First-principles data

GeSnO₄ in P2₁/c, biaxially strained by +1.6% in the (001) plane, cell otherwise fixed
functional: rigid-ion Morse (force field)
remark: without LO-TO splitting
highest zone-center phonon: 873 cm⁻¹

Ag₂TaNbO₆ in R3, under 6 GPa pressure
functional: PBE
electron effective mass: 0.63 electron masses

Li2O in Pn-3m
functional: RPBE
calculated band gap: 2.64 eV
measured: Li2O (Fm-3m): band gap = 8.0 eV

In₆Se₅S, isolated sheet, biaxially strained in plane by -1.2%
functional: HSE06@PBE
calculated band gap: 2.68 eV

GaBNP in P3m1, in the InBNP lattice
functional: PET-OMat-S (machine-learned potential)
elastic constant C44: 23.37 GPa
Poisson's ratio (Hill average): 0.115
longitudinal speed of sound in a polycrystal: 5.523 km/s
transverse speed of sound in a polycrystal: 3.642 km/s
elastic Debye temperature: 491.1 K

KHg₂ in Imma, under uniaxial strain of -2.4% in the [100] direction
functional: PBE
density of states within about 0.2 eV of the Fermi level: 0.494 states/eV per atom
energy relative to the unstrained cell: 0.600 meV/atom
uniaxial stress, positive in tension: -0.196 GPa

LuScSi₂O₇ in C2
functional: PBEsol
remark: doubtful: it includes the strain energy of another functional's geometry
formation energy: -3.27 eV per atom

Pb₄SSeTe₂ in Pmm2, -0.8% (001) biaxial strain
functional: HSE06
calculated band gap: 0.87 eV

SnGe₃O₈ in P2, under uniaxial strain of -1% in the [001] direction
functional: optB88-vdW
electron effective mass: 0.17 electron masses

K₃W₄O₁₂ in Im3̄m
functional: PBEsol
volume: 12.4 Å³ per atom

Ti₄CoNiCu₂ in P4mm
functional: PBE
lattice constant a: 3.082 Å
lattice constant c: 11.79 Å
density: 6.466 g/cm³
mean distance to the nearest neighbour: 2.556 Å
shortest distance from Ni to its first shell of neighbours: 2.528 Å
longest distance from Ni to its first shell of neighbours: 3.082 Å

zinc-blende ZnS in F-43m, +3% biaxial strain in the (001) plane, other dimensions held
functional: PBE
lowest optical phonon at the zone centre (negative if imaginary): 234.7 cm⁻¹

Sc2GaAlO6 in Cm, +1.5% uniaxial strain along [100], other dimensions held
functional: optB88-vdW
electron effective mass: 0.60 electron masses

BP in Fmm2
functional: rev-vdW-DF2
volume: 16.4 Å³ per atom
measured: BP (F-43m): volume = 11.77 Å³/atom (diffraction)

SiO₂ in Pna2₁, under uniaxial strain of -0.75% in the [001] direction
functional: PBE
lattice constant a: 5.136 Å
lattice constant b: 7.107 Å
lattice constant c: 5.045 Å
density: 2.167 g/cm³
mean distance to the nearest neighbour: 1.626 Å
shortest distance from Si to its first shell of neighbours: 1.626 Å
measured: unstrained SiO2 (amorphous, fused quartz glass): density = 2.2 g/cm³ (293 K)

LaYO3 in P3m1, +1.2% biaxial strain in the (0001) plane
functional: PBE
remark: doubtful
hole mass (harmonic mean over directions): 1.222 m_e

LiBiO₃ in R3̄c
functional: PBEsol
bulk modulus: 116 GPa

GeS, isolated sheet
functional: PBE
remark: doubtful: it relaxed to a cell whose proportions differ from the given one's by over 8%
electron affinity: 3.35 eV

NiAs-type CrTe, +2.4% (112̄0) biaxial strain
functional: PBE
magnetic moment: 1.80 μB per atom
measured: unstrained CrTe (P63/mmc): saturation moment per atom = 1.2 μB (extrapolated to 0 K)

Pt2Al3 in P-3m1, at 12 GPa
functional: PET-OMat-S (machine-learned potential)
volume: 15.2 Å³ per atom

HgZn₅Te₆ in Cm, -3% (100) biaxial strain
functional: PBEsol
volume: 27.8 Å³ per atom

Sn₃GeS₄, isolated sheet
functional: r2SCAN+rVV10
remark: doubtful
ionization energy: 4.84 eV

TiAl3-type TaGa₃
functional: PBEsol
lowest optical phonon at the zone centre (negative if imaginary): 88.98 cm⁻¹

Zr4Nb2CN5 in Pm, -1% biaxial strain in the (100) plane
functional: PBEsol
lattice constant a: 5.582 Å
lattice constant b: 3.158 Å
lattice constant c: 7.712 Å
density: 7.728 g/cm³
mean distance to the nearest neighbour: 2.222 Å
shortest distance from Nb to its first shell of neighbours: 2.207 Å